DFT results

DFT (r2SCAN) predicts that TcV₂LiO₉ (P4/n) has an atomic volume of 14.0 A^3/atom.
optB86b-vdW predicts that ZrY₂O₂I₄ (P3m1) has an atomic volume of 25.9 A^3/atom.
DFT (r2SCAN) gives Ti₂CaSrO₆ (Pmc2₁) an atomic volume of 11.6 A^3/atom.
DFT (PBE) predicts that ScSiBr (P-3m1) has an atomic volume of 24.7 A^3/atom.
DFT (r2SCAN) gives ZnLiKO₂ (C2/m) an atomic volume of 13.2 A^3/atom.
DFT (r2SCAN) gives C15 Bi₂K an atomic volume of 36.0 A^3/atom.
r2SCAN+rVV10 gives Mo₄Hg₂Te₃Se₅ (Pm) an atomic volume of 23.4 A^3/atom.
DFT (PBE) gives Ag₂KAs₄ (I4/mmm) an atomic volume of 27.3 A^3/atom.
DFT (PBE) gives AlNi₂V₂ (I4/mmm) an atomic volume of 12.6 A^3/atom.
r2SCAN+rVV10 gives PbZnKRb (P2₁/m) an atomic volume of 37.2 A^3/atom.
hybrid DFT (HSE06) gives double perovskite YBa₂SbO₆ an atomic volume of 14.9 A^3/atom.
DFT (PBE) predicts that MnPtSb (F-43m) has an atomic volume of 20.2 A^3/atom. In experiments on it, the volume is 19.96 Å³/atom (diffraction).